At the GLLB-SC level, CaMg2Sb2 (P-3m1) shows a calculated electronic band gap of 1.88 eV. At the r²SCAN level, ZnNi2IrB (P4/mmm) shows a calculated electronic band gap of 0.00 eV. According to HSE06, SnHgCu2S2TeSe (Cm) (remark: doubtful) has a calculated electronic band gap of 0.50 eV. According to optB88-vdW, NbZrBa2O6 (Fm-3m) (at 4 gigapascals) has a calculated electronic band gap of 0.00 eV. At the evGW0@r2SCAN level, PtSnS4 (Imma) shows a calculated electronic band gap of 1.84 eV. At the revPBE0 level, beta-HgS (F-43m) shows a calculated electronic band gap of 1.18 eV. Experiment gives HgS (F-43m) an optical gap of 0.54 eV (film, absorption edge from transmission and reflection). According to Hartree-Fock, Ca2SrZr2O7 (I4/mmm) has a calculated electronic band gap of 13.10 eV. At the AM05 level, hexagonal magnesium boron nitride shows a calculated electronic band gap of 1.41 eV.